Computed values

According to an estimate of Ce³⁺'s light (r2SCAN+U ΔSCF and a learned potential's force constants), Y4Si2O7N2 [P21/c] has an estimated Stokes shift for trivalent cerium of 0.25 eV and an est. emission FWHM per band (Ce³⁺ doublet, 300 K) of 206 meV.
According to an estimate of Ce³⁺'s light (PBEsol ΔSCF and a learned potential's force constants), Li4Sr2CaGe2N6 [#8] (site: Sr) has an estimated Stokes shift for trivalent cerium of 0.22 eV and an est. emission FWHM per band (Ce³⁺ doublet, 300 K) of 196 meV.